How well do first-principles methods describe KLi3GeO4 (P-1)?

Volume: calculated: r²SCAN 11.37 Å³/atom | experiment: 11.56 Å³/atom (diffraction)